First-principles data

Calculations on Ru5Au (space group P4/mmm, no. 123) with hybrid DFT (HSE06) yield a volume of 13.9 Å³/atom.
Calculations on Hg2ZnTe3 (space group P-3m1, no. 164) with PET-OMat-S (machine-learned potential) yield a volume of 27.6 Å³/atom.
With PET-OMat-S (machine-learned potential), we obtain for Pd2PSb2Cl (space group P21, no. 4) a volume of 21.1 Å³/atom.
Calculations on Ti3Al7 (space group C2/m, no. 12) (-2.4% isotropic strain within the (001) plane) with DFT (r2SCAN) yield a volume of 15.1 Å³/atom.
With DFT-PBEsol, we obtain for RhPt5Ru4 (space group P4/mmm) (remark: doubtful) a DOS near EF (about ±0.2 eV) of 1.375 states/eV per atom.
With BEEF-vdW, we obtain for InYS2 (space group Cmme, no. 67) a calculated band gap Eg of 0.00 eV.
With DFT (r2SCAN), we obtain for Cd6Ni (space group R-3, no. 148) a B0 of 73 GPa.
Measurements on Ag2GeS3 (Cmc21) find a smallest direct gap of 2.13 eV (powder, UV-vis diffuse reflectance). With evGW0@r2SCAN, we obtain for Ag2GeS3 (space group Cmc21, no. 36) a calculated smallest valence-to-conduction band gap at the same k-point of 1.951 eV.
As measured, UAs (face-centred cubic, Fm-3m) has a density of 10.77 g/cm³. Calculations on uranium arsenide (space group P63/mmc, no. 194) (atoms initially in the NiAs-type arrangement) with DFT-PBEsol yield a calculated density of 11.08 g/cm3, a mean NN distance of 2.871 Å, a lattice parameter along the a axis of 4.209 Å, a cell length c of 6.114 Å and a shortest interatomic distance involving U of 2.871 Å.
Calculations on HfZrO4 (space group P-4m2) (+1.2% biaxial strain in the (001) plane) with DFT (r2SCAN) yield an effective mass of electrons of 0.87 m0.
Calculations on Cs2SiCl5Br (space group I4mm, no. 107) with DFT-PBEsol yield an effective mass of electrons of 0.60 m0.
With SevenNet-l3i5 (machine-learned potential), we obtain for Zr3PO (space group R3c) (R3 order with 100% unlike pairs) (remark: doubtful: it relaxed to a cell whose proportions differ from the given one's by over 8%) a ΔE relative to the R-3 ordered structure (25% unlike pairs) of -8.764 meV/atom.
With PET-MAD-S 1.6+D3(BJ) (machine-learned potential), we obtain for calcium astatide (space group P-3m1, no. 164) (+1% isotropic strain within the (0001) plane) a volume of 42.5 Å³/atom.
With AM05+SOC, we obtain for Pt4NiCd (space group P4/mmm, no. 123) a DOS near EF (about ±0.2 eV) of 1.036 states/eV per atom, a largest single-site spin moment (m_max) of 0.643 Bohr magnetons and a max. abs. orbital moment on a single atom of 0.057 Bohr magnetons.
With DFT (r2SCAN), we obtain for PtPd3Fe4 (space group I4/mmm) (spins alternating (001) planes) a DOS near EF (about ±0.4 eV) of 0.720 states/eV per atom and a largest single-site spin moment (m_max) of 3.191 Bohr magnetons.
Calculations on CoAg (space group R-3m, no. 166) ((0001) plane strained biaxially by +1.6%, remaining dimensions unchanged) with DFT (r2SCAN) yield a calculated band gap Eg of 0.00 eV.
With DFT (r2SCAN), we obtain for RuInF6 (space group R-3m, no. 166) (remark: not the ground state) a volume of 15.2 Å³/atom.
With PET-MAD-S 1.6+D3(BJ) (machine-learned potential), we obtain for Hf3Si3N8 (space group C2, no. 5) a ΔEf of -1.46 eV atom⁻¹.
With MACE-MPA-0+D3(BJ) (machine-learned potential), we obtain for ScInTe3 (space group Cmc21, no. 36) a Hill-averaged shear modulus GH of 12.66 GPa, a Hill Young's modulus EH of 32.41 GPa and a VRH Poisson's ratio of 0.280.
Calculations on InBiSe2 (space group P4/mmm, no. 123) with revTPSS (remark: doubtful: it includes the strain energy of another functional's geometry) yield a ΔEf of -0.32 eV atom⁻¹.
With DFT (r2SCAN), we obtain for Cs2TlBiCl6 (space group Fm-3m, no. 225) a volume of 37.2 Å³/atom.
Calculations on Ga7AlSe5S3 (space group P3m1, no. 156) (+0.75% isotropic strain within the (0001) plane) with SOGGA yield a calculated smallest valence-to-conduction band gap at the same k-point of 1.101 eV.
When TiNi3 (DO24, P63/mmc) is measured, the formation enthalpy is -140 kJ/mol. Calculations on TiNi3 (space group Pmmn) with SevenNet-l3i5 (machine-learned potential) yield a ΔEf of -0.50 eV atom⁻¹.
With SOGGA, we obtain for CaCuAuSn2 (space group Cm, no. 8) (remark: doubtful: it includes the strain energy of another functional's geometry) a configurational energy (P2/c ordering taken as zero) of -1.829 meV/atom.
With SevenNet-l3i5 (machine-learned potential), we obtain for Y3PdZn2Al3 (space group P-62m, no. 189) (remark: without LO-TO splitting) a maximum zone-center phonon frequency (no LO-TO splitting) of 279 1/cm.
With PET-OMat-S (machine-learned potential), we obtain for Pt2Cu2Mn (space group R-3m) (remark: not the ground state; without LO-TO splitting) a maximum zone-center phonon frequency (no LO-TO splitting) of 259 1/cm.
With r2SCAN+rVV10, we obtain for SnSSe (space group P63mc, no. 186) a volume of 24.6 Å³/atom.
Calculations on Nb2CrMn (space group Fm-3m) with hybrid DFT (HSE06) yield a B0 of 228 GPa.
Calculations on Co2Pt2PdNi (space group P4mm, no. 99) (-1.5% isotropic strain within the (001) plane) with mBEEF yield a DOS near EF (about ±0.2 eV) of 0.886 states/eV per atom, a DOS spin polarization near EF of -63.80 % and a largest single-site spin moment (m_max) of 2.101 Bohr magnetons.
Calculations on Mg2ZrMnN4 (space group P2/m) with SevenNet-0 (machine-learned potential) yield a ΔEf of -0.87 eV atom⁻¹.
With DFT-PBEsol, we obtain for RbKBrI (space group P4/mmm, no. 123) a B0 of 13 GPa.
Calculations on MgCd3Zn2O6 (space group Cm, no. 8) with DFT (r2SCAN) yield a ΔEf of -1.61 eV atom⁻¹.